{"compound": "HfTaPtZn", "space_group": "P4mm, #99", "method": "PBE", "density of states within about 0.2 eV of the Fermi energy [states/eV per atom]": 0.918, "average Fermi velocity [10⁵ m/s]": 3.639}
{"compound": "HfTa₄C₅ (tetratantalum hafnium pentacarbide)", "space_group": "R3̄m, #166", "system": "ε_biax = +1% in the (0001) plane, all other strains zero", "method": "PBE", "density of states within about 0.2 eV of the Fermi energy [states/eV per atom]": 0.275}
{"compound": "La₃PbN", "space_group": "Pm3̄m, #221", "system": "at 1 GPa", "method": "r²SCAN", "density of states within about 0.2 eV of the Fermi energy [states/eV per atom]": 0.654}
{"compound": "NbC (niobium carbide)", "space_group": "P6₃/mmc, #194", "method": "PBE", "density of states within about 0.2 eV of the Fermi energy [states/eV per atom]": 0.477, "average Fermi velocity [10⁵ m/s]": 4.437}
{"compound": "SiC (silicon carbide)", "space_group": "P6₃/mmc, #194", "system": "at 10 GPa", "method": "PBE", "density of states within about 0.2 eV of the Fermi energy [states/eV per atom]": 0.109, "enthalpy relative to the zinc-blende phase [meV per atom]": 663.0}
{"compound": "bcc nickel", "method": "LDA", "density of states within about 0.2 eV of the Fermi energy [states/eV per atom]": 1.875, "average Fermi velocity [10⁵ m/s]": 2.377, "DOS spin polarization near E_F [%]": -69.15, "highest spin magnetic moment among all atomic sites [Bohr magnetons]": 0.586, "lab value": "Ni (fcc, Fm-3m): ordered moment = 0.6 μB (for Ni, 0 K, neutron diffraction)"}
{"compound": "IrPdSi₂", "space_group": "Pmn2₁, #31", "system": "+1.5% (001) biaxial strain", "method": "PBE", "density of states within about 0.2 eV of the Fermi energy [states/eV per atom]": 0.187, "strain energy E_s [meV per atom]": 6.209, "direction-averaged in-plane stress σ_ip (positive for tension) [GPa]": 4.438}
{"compound": "AuCu3-type YIn3", "space_group": "Pm-3m", "method": "PBE", "density of states within about 0.2 eV of the Fermi energy [states/eV per atom]": 0.464, "G_VRH [GPa]": 25.18, "VRH-averaged elastic modulus E [GPa]": 65.38, "elastic stiffness coefficient c11 [GPa]": 85.21, "elastic stiffness coefficient c12 [GPa]": 38.32, "elastic stiffness coefficient c44 [GPa]": 26.41}
{"compound": "Ru₂NiAl₃", "space_group": "Cmmm, #65", "system": "+1.5% (001) biaxial strain", "method": "PBE", "remark": "doubtful: the average over energy may be far from the value at the Fermi level itself, and can even change the other way", "density of states within about 0.2 eV of the Fermi energy [states/eV per atom]": 0.288}
{"compound": "InAlB₂Sb₄", "space_group": "Cm, #8", "system": "-1% (001) biaxial strain", "method": "TPSS", "density of states within about 0.2 eV of the Fermi energy [states/eV per atom]": 0.124}
{"compound": "Pt₃PdSi₄", "space_group": "Pm, #6", "method": "rSCAN", "density of states within about 0.2 eV of the Fermi energy [states/eV per atom]": 0.218}
{"compound": "CrVP₂", "space_group": "Imm2, #44", "method": "PBEsol", "density of states within about 0.2 eV of the Fermi energy [states/eV per atom]": 0.596, "average Fermi velocity [10⁵ m/s]": 2.954}
{"compound": "beta′-AgZn", "space_group": "Pm3̄m, #221", "system": "-1.5% (001) biaxial strain", "method": "LAK", "density of states within about 0.2 eV of the Fermi energy [states/eV per atom]": 0.249, "average Fermi velocity [10⁵ m/s]": 14.91, "direction-averaged in-plane stress σ_ip (positive for tension) [GPa]": -0.222}
{"compound": "SnGe₇", "space_group": "Pmm2, #25", "method": "PBE", "density of states within about 0.2 eV of the Fermi energy [states/eV per atom]": 0.043}
{"compound": "BaCaSi₄", "space_group": "P2/m, #10", "system": "under uniaxial strain of +2% in the [010] direction", "method": "revTPSS", "density of states within about 0.2 eV of the Fermi energy [states/eV per atom]": 0.209}
{"compound": "TaNbAsP", "space_group": "Pmm2, #25", "system": "-1.5% (001) biaxial strain", "method": "PBEsol", "remark": "doubtful", "density of states within about 0.2 eV of the Fermi energy [states/eV per atom]": 0.129}
{"compound": "Ti₂NiCu", "space_group": "P2₁/m, #11", "system": "+1.5% uniaxial deformation along [001], cell otherwise fixed", "method": "LDA", "density of states within about 0.2 eV of the Fermi energy [states/eV per atom]": 0.675, "strain energy E_s [meV per atom]": 2.426, "uniaxial stress (tension positive) [GPa]": 3.874}
{"compound": "NiPt", "space_group": "R3̄m, #166", "system": "+4.5% shear deformation between [0001] and [112̄0]", "method": "AM05", "density of states within about 0.2 eV of the Fermi energy [states/eV per atom]": 1.542, "average Fermi velocity [10⁵ m/s]": 3.248, "DOS spin polarization near E_F [%]": -62.28, "highest spin magnetic moment among all atomic sites [Bohr magnetons]": 0.744, "strain energy E_s [meV per atom]": 7.930, "shear component of the stress tensor [GPa]": 4.339, "lab value": "unstrained Ni0.5Pt0.5 (alloy, Fm-3m): ordered moment = 0.28 μB (for Ni, magnetic diffuse neutron scattering)"}
{"compound": "CuAl₂B₆", "space_group": "C2/m, #12", "system": "-1.2% (001) biaxial strain", "method": "PBEsol", "density of states within about 0.2 eV of the Fermi energy [states/eV per atom]": 0.178, "strain energy E_s [meV per atom]": 2.463, "direction-averaged in-plane stress σ_ip (positive for tension) [GPa]": -3.893}
{"compound": "CrSe", "space_group": "Fm-3m", "system": "at 3 GPa", "method": "PBE", "density of states within about 0.2 eV of the Fermi energy [states/eV per atom]": 0.498, "average Fermi velocity [10⁵ m/s]": 6.574, "DOS spin polarization near E_F [%]": 58.12, "highest spin magnetic moment among all atomic sites [Bohr magnetons]": 3.546, "lab value": "CrSe (phase not stated) at ambient pressure: ordered moment = 2.9 μB (for Cr, in the basal plane, only the component perpendicular to c; non-collinear umbrella structure, total moment is larger, neutron diffraction)"}
{"compound": "Hf₃TiCN₃", "space_group": "P4mm, #99", "system": "-1% (110) biaxial strain", "method": "MS2", "density of states within about 0.2 eV of the Fermi energy [states/eV per atom]": 0.305}
{"compound": "Ti₄TeSe₃", "space_group": "P6̄m2, #187", "method": "r²SCAN", "density of states within about 0.2 eV of the Fermi energy [states/eV per atom]": 0.625}
{"compound": "PrB₆ (praseodymium hexaboride)", "space_group": "Pm3̄m, #221", "method": "r2SCAN+rVV10", "density of states within about 0.2 eV of the Fermi energy [states/eV per atom]": 1.643, "DOS spin polarization near E_F [%]": 94.81, "highest spin magnetic moment among all atomic sites [Bohr magnetons]": 2.049, "lab value": "ordered moment = 1.77 μB (CaB6 type, for Pr, antiferromagnetic state)"}
{"compound": "GeSiCSn", "space_group": "Pmm2", "method": "PBE", "density of states within about 0.2 eV of the Fermi energy [states/eV per atom]": 0.316, "average Fermi velocity [10⁵ m/s]": 7.667}
{"compound": "V₂SSe₃", "space_group": "P3m1, #156", "method": "PBE", "density of states within about 0.2 eV of the Fermi energy [states/eV per atom]": 0.340, "DOS spin polarization near E_F [%]": -30.24, "highest spin magnetic moment among all atomic sites [Bohr magnetons]": 1.196}
{"compound": "Ni₃Cu₄", "space_group": "C2/m, #12", "system": "+1.5% uniaxial deformation along [010], cell otherwise fixed", "method": "PBEsol", "remark": "doubtful", "density of states within about 0.2 eV of the Fermi energy [states/eV per atom]": 0.848, "DOS spin polarization near E_F [%]": -16.10}
{"compound": "bcc molybdenum", "method": "PBE+D3(BJ)-ATM+SOC", "density of states within about 0.2 eV of the Fermi energy [states/eV per atom]": 0.610, "average Fermi velocity [10⁵ m/s]": 7.992, "G_VRH [GPa]": 127.6, "VRH-averaged elastic modulus E [GPa]": 331.6, "elastic stiffness coefficient c11 [GPa]": 488.2, "elastic stiffness coefficient c12 [GPa]": 169.1, "lab value": "shear modulus = 119.64 GPa (polycrystal, 298 K), Young's modulus = 343 GPa (single crystal or bulk), C11 = 463.7 GPa (single crystal, 273 K), C12 = 176 GPa (bcc)"}
{"compound": "TaWAs₂Cl₂", "space_group": "P6̄m2, #187", "system": "at 4 GPa", "method": "r2SCAN+D3(BJ)", "density of states within about 0.2 eV of the Fermi energy [states/eV per atom]": 0.483}
{"compound": "B2 nickel monoaluminide", "system": "+0.75% (111) biaxial strain", "method": "PBE", "density of states within about 0.2 eV of the Fermi energy [states/eV per atom]": 0.427, "average Fermi velocity [10⁵ m/s]": 6.913, "strain energy E_s [meV per atom]": 1.454, "direction-averaged in-plane stress σ_ip (positive for tension) [GPa]": 2.629}
{"compound": "NbMoS2Se2", "space_group": "P-6m2", "method": "PBE+D3(BJ)", "density of states within about 0.2 eV of the Fermi energy [states/eV per atom]": 0.473}
{"compound": "SrAg₄SbBi", "space_group": "R3m, #160", "method": "WC", "density of states within about 0.2 eV of the Fermi energy [states/eV per atom]": 0.192}
{"compound": "Mo₂S₃ (molybdenum sesquisulfide)", "space_group": "P2₁/m, #11", "system": "ε_biax = +2.4% in the (100) plane, all other strains zero", "method": "PBE", "density of states within about 0.2 eV of the Fermi energy [states/eV per atom]": 0.474, "strain energy E_s [meV per atom]": 12.64, "direction-averaged in-plane stress σ_ip (positive for tension) [GPa]": 5.026}